DFT results

Ti₃MoSi₃Ge (#6), -2% biaxial strain in the (001) plane by PBE -> density of states within about 0.2 eV of the Fermi level 0.572 states/eV per atom
Na₆SbBi (#187) by r²SCAN (remark: without LO-TO splitting) -> highest zone-center phonon frequency 199 cm-1
Sm₃Co₃Ga (#63) by PBE -> formation energy -0.27 eV/atom
beta-brass (CuZn) (Pm-3m) by PBEsol -> density of states within about 0.2 eV of the Fermi level 0.245 states/eV per atom
ErFe₂Al₁₀ (#63) by PBE -> formation energy -0.35 eV/atom
Cs₂AuCuO₂ (#12) by PBE+U+D4 -> bulk modulus 19 GPa
MoRu₃ (#194), +3% biaxial strain in the (0001) plane, other dimensions held by SevenNet-l3i5 (machine-learned potential) -> energy relative to the unstrained cell 46.31 meV/atom, mean in-plane stress, positive in tension 15.65 GPa
Ti₂MoCN₂ (#164), +1.6% uniaxial strain along [1-100] by r²SCAN -> volume 10.0 Å³/atom
WTa₃O₈ (#65), +2% biaxial strain in the (001) plane by PET-OMat-S (machine-learned potential) -> volume 12.5 Å³/atom
Hf₂Pb₃C₃Sn₂ (#160), at 6 GPa by LDA -> change in volume -5.466 %
L12 Fe3Pd (Pm-3m) by SevenNet-l3i5 (machine-learned potential) -> volume 13.0 Å³/atom; vs observed: volume 13.91 Å³/atom (diffraction)
M-YTaO4 (C2/c) by r²SCAN -> calculated band gap 4.66 eV; vs observed: band gap 5.0 eV (transmittance)
CuBiTe₂ (#160) by r²SCAN -> density of states within about 0.2 eV of the Fermi level 0.353 states/eV per atom, mean Fermi velocity 4.140 10⁵ m/s
Hf₅CuSn₃ (#193), at 8 GPa by r²SCAN -> volume 19.3 Å³/atom
CsLi₆BiO₆ (#166) by PBE -> mean electron effective mass 0.44 m_e
C15 NaPt₂, at 2.5 GPa by WC -> volume 17.3 Å³/atom; vs observed: NaPt2 (Fd-3m) at ambient pressure: volume 17.45 Å³/atom (diffraction)
CuI (#156), +2% biaxial strain in the (0001) plane by r2SCAN+D3(BJ) -> hole mass (harmonic mean over directions) 0.750 m_e, energy relative to the unstrained cell 4.384 meV/atom, mean in-plane stress, positive in tension 1.441 GPa; vs observed: unstrained CuI (F-43m): hole mass 1.4 m_e (from emission band temperature shift, exciton-electron collision emission)
GaN, +2% uniaxial strain along [1-100] by LDA -> calculated band gap 1.89 eV; vs observed: unstrained GaN (2H, P63mc): band gap 3.39 eV (direct)
CaNb₂O₆ (#136), -2.4% biaxial strain in the (001) plane by PW91 -> calculated smallest direct gap 2.237 eV
KIn₂CP (#99), -0.75% biaxial strain in the (110) plane by r²SCAN (remark: doubtful) -> density of states within about 0.2 eV of the Fermi level 0.103 states/eV per atom
Pb₂ZrTiO₆ (#25) by LDA (remark: doubtful: it includes the strain energy of another functional's geometry) -> formation energy -2.74 eV/atom
HfNF (#216), -3.6% uniaxial strain along [111] by PBEsol -> energy relative to the unstrained cell 6.863 meV/atom
Na2NiCl4 (I41/amd), +4.5% biaxial strain in the (001) plane, other dimensions held by PBEsol -> calculated band gap 0.00 eV
RbNaHI (P4mm) by SevenNet-l3i5+D3(BJ) (machine-learned potential) (remark: without LO-TO splitting) -> highest zone-center phonon frequency 669 cm-1
In₃GaSe₄ (#97), +2.4% biaxial strain in the (110) plane by PBEsol -> energy relative to the unstrained cell 5.655 meV/atom, mean in-plane stress, positive in tension 1.462 GPa
Zr₂SnPtSe₈, atomically thin sheet by HSE06 -> ionization energy 5.89 eV
Li₈WO₆ (#148) by MACE-MPA-0 (machine-learned potential) -> volume 9.1 Å³/atom
BiAlO₃ (#140), on the lattice of LuAlO3 by PBEsol -> mean distance to the nearest neighbour 1.945 Å, mean distance from the Bi site to its 4 nearest neighbours 2.390 Å
SrCaTi2O6 (Cmmm), -2% biaxial strain in the (001) plane by rigid-ion Morse (force field) -> energy relative to the unstrained cell 7.990 meV/atom, mean in-plane stress, positive in tension -5.567 GPa
La₂Sc₂SnSi (#107) by PBEsol -> density of states within about 0.2 eV of the Fermi level 1.364 states/eV per atom
PtAgAu₂ (#10) by EAM (force field) -> lowest optical phonon at the zone centre (negative if imaginary) 31.85 cm⁻¹
Co₄Ni₃Cu (#47), -3% uniaxial strain along [010] by LDA -> lattice constant a 3.438 Å, lattice constant b 3.407 Å, lattice constant c 6.880 Å, density 9.794 g/cm³, mean distance to the nearest neighbour 2.408 Å, shortest distance from Co to its first shell of neighbours 2.399 Å